MnCo7 (space group P4/mmm)
functional: PET-OMat-S (machine-learned potential)
mean atomic volume: 11 Å^3/atom

Fe3Pt2Ni5 (space group C2/m), biaxially strained by +4.5% in the (001) plane
functional: EAM (force field)
mean atomic volume: 11 Å^3/atom

ordered Ba0.5Sr0.5HfO3 (space group P4/mmm), +6.75% shear, axes [001] and [110]
functional: r²SCAN
remark: doubtful: the result may have an error that comes from the set-up or the analysis
electron band mass: 0.47 m0

NaBiHf2O6 (space group P4/mmm), at 10 GPa
functional: PET-OMAD-S (machine-learned potential)
mean atomic volume: 13 Å^3/atom

FeCo2Ni4Cu (space group Pmm2)
functional: MACE-MPA-0 (machine-learned potential)
lowest ω_opt(Γ) (< 0 if imaginary): 142.0 cm-1

3C-SiC (space group F-43m), -1.2% uniaxial strain along [001]
functional: Tersoff (force field)
mean atomic volume: 10 Å^3/atom
experimental value: unstrained SiC (F-43m): volume 10.35 Å³/atom (diffraction)

EuCdZnP2 (space group P3m1), biaxially strained by +1.5% in the (11-20) plane
functional: GGA-PBEsol
net spin moment: 1.4 μB/atom

Hg3S2Se (space group I-4m2)
functional: GGA-PBEsol
lowest ω_opt(Γ) (< 0 if imaginary): 19.99 cm-1

ZrAg2 (space group I4/mmm)
functional: LDA+SOC
mean density of states in a window of roughly ±0.2 eV centred on EF: 0.538 states/eV per atom
average electron speed at the Fermi level: 2.521 10⁵ m/s

Mo3Ga (space group Pm-3n), cell parameters taken from V3Ga
functional: GGA-PBEsol
mean density of states in a window of roughly ±0.2 eV centred on EF: 0.347 states/eV per atom

ordered Ge0.5Si0.5O2 (space group F-43m)
functional: r²SCAN
remark: doubtful: it includes the strain energy of another functional's geometry
E_f: -2.3 eV per atom

NaYAsBr (space group R3m), biaxially strained by -2% in the (0001) plane
functional: LDA
E_strained − E_unstrained: 5.613 meV/atom
average in-plane stress (tensile positive): -1.816 GPa

ordered Hf0.75Zr0.25O2 (space group Pmm2)
functional: HSE06@PBE
computed minimum vertical band gap: 6.454 eV

ordered W0.5Mo0.5Se0.5Te1.5 (space group P3m1)
functional: LDA
computed minimum vertical band gap: 0.707 eV

MnTiO2Br2 (space group Pmm2)
functional: rev-vdW-DF2
net spin moment: 0.8 μB/atom

ordered In0.5Ga0.25Al0.25N (space group Pm), under uniaxial strain of -1% in the [010] direction
functional: r²SCAN
cell parameter a: 5.492 Å
unit-cell edge length b: 3.303 Å
unit-cell parameter c: 5.800 Å
density ρ: 6.035 g/cm3
mean distance to the closest neighbouring atom: 1.963 Å
shortest Al–X distance (X in the first shell): 1.860 Å

LiZnSb (space group P63mc)
functional: LDA
electron band mass: 0.12 m0

TiMoN2 (space group P3m1)
functional: PET-OMat-S (machine-learned potential)
VRH shear modulus G: 17.86 GPa
Young's modulus (Voigt–Reuss–Hill average): 52.14 GPa
C11: 245.7 GPa
C12: 160.9 GPa
C13: 199.8 GPa
C33: 415.9 GPa

Mn5Si3-type Y5Si3, under uniaxial strain of -0.5% in the [0001] direction
functional: r²SCAN
average transverse strain: 0.078 %

Li8WO6 (space group R-3), biaxially strained by -1.5% in the (0001) plane
functional: GGA-PBEsol
remark: doubtful
mean density of states in a window of roughly ±0.4 eV centred on EF: 0.436 states/eV per atom

W2MoS3Se3, ultrathin sheet, uniaxial strain εyy = +2.4%, y in-plane and ⊥ shortest lattice vector
functional: BLYP
remark: doubtful
IP: 5.1 eV

hexagonal close-packed vanadium metal
functional: WC
mean density of states in a window of roughly ±0.2 eV centred on EF: 1.728 states/eV per atom

SnSi3O8 (space group C2)
functional: SevenNet-0 (machine-learned potential)
VRH shear modulus G: 24.58 GPa
Young's modulus (Voigt–Reuss–Hill average): 43.55 GPa

ZnAl2S4, sheet
functional: PW91
remark: doubtful
work function Φ: 6.6 eV